Task: estimate the SCAN result for Ti3MnFe2 [P4/mmm] (at 8 GPa).
Answer: magnetic moment 0.08 μB per atom

Task: estimate the MS2 result for CdHg3Te2Se2 [C2] (remark: doubtful: it includes the strain energy of another functional's geometry).
Answer: energy of mixing from CdHg3Se4 and CdHg3Te4 in the I-42m structure 4.485 meV/atom

Q: What does hybrid DFT (HSE06) give for rhombohedral PbZn$_{4}$SSe$_{4}$ [R3m]?
A: The calculated smallest direct gap is 1.782 eV and the hole mass (harmonic mean over directions) is 0.447 m_e.

Task: estimate the DFT (LDA) result for cubic BAs [F$\bar{4}$3m].
Answer: volume 13.3 Å³ per atom
In the lab, it shows a volume of 13.63 Å³/atom (diffraction).